Computed values

Crystal & Symmetry & Case & Method & Result & measured \\
\hline
potassium barium tin iodide (K₂BaSnI₆) & R3, No. 146 & uniaxial strain ε = -1.6% along [112̄0] & DFT (PBEsol) & lowest optical phonon at the zone centre (negative if imaginary) 24.78 cm⁻¹ & - \\
Sn4STe3 & R-3m & - & DFT (LDA) & lowest optical phonon at the zone centre (negative if imaginary) -45.97 cm⁻¹ & - \\
ordered Mg₀.₅Cd₀.₅Al₂O₄ & F4̄3m, No. 216 & - & DFT (r2SCAN) & lowest optical phonon at the zone centre (negative if imaginary) 166.8 cm⁻¹ & - \\
VWGe2Si2 & C2/m & - & PET-MAD-S 1.6 (machine-learned potential) & lowest optical phonon at the zone centre (negative if imaginary) 165.9 cm⁻¹ & - \\
ordered CuIn₀.₅Al₀.₅TeSe & P1, No. 1 & - & hybrid DFT (HSE06) & lowest optical phonon at the zone centre (negative if imaginary) 57.44 cm⁻¹ & - \\
ordered Mg₀.₅Hg₀.₅Se & Pmn2₁, No. 31 & - & AM05 & lowest optical phonon at the zone centre (negative if imaginary) 24.05 cm⁻¹ & - \\
ordered MgHf₀.₅Ti₀.₅O₃ & R3, No. 146 & uniaxial strain ε = -0.75% along [0001] & DFT (r2SCAN) & lowest optical phonon at the zone centre (negative if imaginary) 194.0 cm⁻¹; mean electronic relative permittivity 4.341; long-wavelength refractive index (mean over directions) 2.083; birefringence (extraordinary less ordinary index) -0.056 & - \\
ScCu4In & F-43m & - & PET-OMAD-S (machine-learned potential) & lowest optical phonon at the zone centre (negative if imaginary) 93.34 cm⁻¹ & - \\
RaInO₆I & P312, No. 149 & - & r2SCAN+D3(BJ)-ATM & lowest optical phonon at the zone centre (negative if imaginary) 79.84 cm⁻¹; mean electronic relative permittivity 3.200; long-wavelength refractive index (mean over directions) 1.789 & - \\
CdSbO₂F & P2₁/m, No. 11 & (100) in-plane biaxial strain of +1%, no out-of-plane cell relaxation & rVV10 & lowest optical phonon at the zone centre (negative if imaginary) -46.91 cm⁻¹ & - \\
wolframite-type MgWO₄ & - & [100], [010] shear strain component = +3.38% & DFT (PBEsol) & lowest optical phonon at the zone centre (negative if imaginary) 98.17 cm⁻¹; mean electronic relative permittivity 4.407; long-wavelength refractive index (mean over directions) 2.099 & unstrained MgWO4 (P2/c): refractive index = 2.016 (at 1064 nm, middle principal value, prisms) \\
MgSc2Ag & Fm-3m & - & DFT (PBEsol) & lowest optical phonon at the zone centre (negative if imaginary) 95.98 cm⁻¹; electron-phonon coupling constant λ 0.447; electrons' mean free path at 300 K 3.275 nm & - \\
ordered CuGa₀.₅Al₀.₅O₂ & P6̄m2, No. 187 & - & PET-OMAD-S+D3(BJ) (machine-learned potential) & lowest optical phonon at the zone centre (negative if imaginary) 30.18 cm⁻¹; mean lattice thermal conductivity at 300 K 25.47 W/(m K); lattice thermal conductivity across the c axis at 300 K 24.07 W/(m K); lattice thermal conductivity along the c axis at 300 K 28.27 W/(m K); mean lattice thermal conductivity at 300 K with a single isotope of each element 25.76 W/(m K) & - \\
Ag₂GeS₃ & Cc, No. 9 & (010) in-plane biaxial strain of +1%, no out-of-plane cell relaxation & hybrid DFT (HSE06) & lowest optical phonon at the zone centre (negative if imaginary) 26.77 cm⁻¹ & - \\
IrSnTe4 & C2/m & +4.5% uniaxial strain along [001], other dimensions held & DFT (PBEsol) & lowest optical phonon at the zone centre (negative if imaginary) 57.92 cm⁻¹ & - \\
Pd₂Zn₃ intermetallic & R3̄m, No. 166 & - & DFT (PBEsol) & lowest optical phonon at the zone centre (negative if imaginary) 114.7 cm⁻¹ & - \\
ordered SnS₀.₂Se₀.₄Te₀.₄ & R3m, No. 160 & - & DFT (LDA) & lowest optical phonon at the zone centre (negative if imaginary) -32.51 cm⁻¹ & - \\
SrMg2N2 & P-3m1 & +2% biaxial strain in the (0001) plane & DFT (r2SCAN) & lowest optical phonon at the zone centre (negative if imaginary) 139.1 cm⁻¹; mean lattice thermal conductivity at 300 K 9.052 W/(m K); lattice thermal conductivity across the c axis at 300 K 9.685 W/(m K); lattice thermal conductivity along the c axis at 300 K 7.787 W/(m K); mean lattice thermal conductivity at 300 K with a single isotope of each element 9.178 W/(m K) & - \\
cesium rubidium indium iodide (CsRb₂InI₆) & R3, No. 146 & - & DFT (r2SCAN) & lowest optical phonon at the zone centre (negative if imaginary) 25.12 cm⁻¹; mean electronic relative permittivity 3.052; long-wavelength refractive index (mean over directions) 1.747 & - \\
GeSi₁₀C & P3m1, No. 156 & - & GFN1-xTB (tight binding) & lowest optical phonon at the zone centre (negative if imaginary) 19.32 cm⁻¹ & - \\
YLaAl4 & F-43m & on the lattice of YScAl4 & PET-OMat-S (machine-learned potential) & lowest optical phonon at the zone centre (negative if imaginary) 145.9 cm⁻¹ & - \\
LiNbO3-type ZnGeO₃ & R3c, No. 161 & - & DFT (PBEsol) & lowest optical phonon at the zone centre (negative if imaginary) 123.1 cm⁻¹; mean electronic relative permittivity 4.848; long-wavelength refractive index (mean over directions) 2.202; birefringence (extraordinary less ordinary index) -0.022 & - \\
CaSc₂Ni₃ intermetallic & P4/mmm, No. 123 & - & DFT (PBEsol) & lowest optical phonon at the zone centre (negative if imaginary) 79.65 cm⁻¹ & - \\
zinc molybdenum nitride (ZnMoN₂) & P6₃/mmc, No. 194 & (101̄0) in-plane biaxial strain of +1.5%, no out-of-plane cell relaxation & DFT (PBEsol) & lowest optical phonon at the zone centre (negative if imaginary) 46.14 cm⁻¹ & - \\